{"compound": "trigonal GaIn₂La₃", "space_group": "P3̄m1", "method": "hybrid DFT (HSE06)", "calculated band gap [eV]": 0.0}
{"compound": "rhombohedral AuAg₃Se₂", "space_group": "R32", "method": "vdW-DF3-opt2", "calculated band gap [eV]": 0.7, "measured": "AuAg3Se2 (I4132): band gap 0.9 eV (powder, diffuse reflectance)"}
{"compound": "orthorhombic SnSr₃Se₄", "space_group": "Cmmm", "method": "hybrid DFT (HSE06)", "calculated band gap [eV]": 2.5}
{"compound": "monoclinic Si₆CSn₂Ge₃", "space_group": "C2", "system": "(001) biaxial strain, ε = +0.8%", "method": "optB86b-vdW", "calculated band gap [eV]": 0.0}